At the PBEsol level, B-Nb2O5 in C2/c (-1% uniaxial strain along [010]) shows a hole conductivity effective mass (directional harmonic mean) of 3.366 m₀. According to rev-vdW-DF2, Sn3GeO4 in C2/m (at 1.5 GPa) has a longest Ge bond length in the first coordination shell of 1.932 Å and a ΔV/V0 of -5.236 %. According to PBE, ordered Hf0.25Ti0.75C in P-43m has a ρ of 5.524 g/cm3, an average nearest-neighbor distance ⟨dNN⟩ of 2.070 Å, a unit cell dimension a of 4.810 Å and an average distance from the Ti site to its 4 nearest neighbors of 2.056 Å. According to LDA, As2BiGa3 in I-4m2 (remark: doubtful) has an elastic modulus C44 of 40.55 GPa, a polycrystalline Poisson's ratio ν (Hill average) of 0.271, an isotropic aggregate VP of 4.078 km s⁻¹, a polycrystalline shear wave velocity of 2.285 km s⁻¹ and an elastic Debye temperature θD of 258.2 K. According to PET-MAD-S 1.6 (machine-learned potential), BrPRu2S2 in P2_1 (+0.75% biaxial strain in the (001) plane) has a strain energy of 2.116 meV per atom and an average in-plane stress (tensile positive) of 2.612 GPa. At the PBE level, Cu3Au-type Cu3Pd shows a unit cell dimension a of 3.722 Å, a ρ of 9.565 g/cm3 and an average nearest-neighbor distance ⟨dNN⟩ of 2.632 Å. In the lab, Cu3Pd (Pm-3m) shows a = 3.662 Å (α', ordered Cu3Au type). At the rev-vdW-DF2 level, As2MgRe in R3m shows an enthalpy of formation of 0.4 eV per atom. According to PBE, ordered In0.5Ga0.5As in P-4m2 (on the lattice of InGaP2) has a G_VRH of 31.74 GPa, a Hill-averaged Young's modulus of 85.33 GPa, an elastic modulus C11 of 139.9 GPa, an elastic modulus C12 of 55.61 GPa and an elastic modulus C13 of 77.56 GPa. According to PBEsol+D3, Al2GaAs3 in I-4m2 has a computed Eg of 1.4 eV. At the PET-OMat-S (machine-learned potential) level, kyawthuite (BiSbO4) in C2/c (+2% biaxial strain in the (001) plane) shows an average volume per atom of 14 Å^3/atom. Measurements on unstrained BiSbO4 (C2/c) find a volume of 12.86 Å³/atom (293 K, diffraction). According to PBEsol, ordered YSc0.5In0.25Ga0.25N2 in Cm (-3.6% biaxial strain in the (001) plane) has a hole conductivity effective mass (directional harmonic mean) of 0.651 m₀, a strain energy of 43.58 meV per atom and an average in-plane stress (tensile positive) of -15.76 GPa. At the LDA level, quartz (silica) in P3_221 shows an average volume per atom of 12 Å^3/atom. Experimentally, SiO2 (P3221) has a volume of 12.58 Å³/atom (diffraction).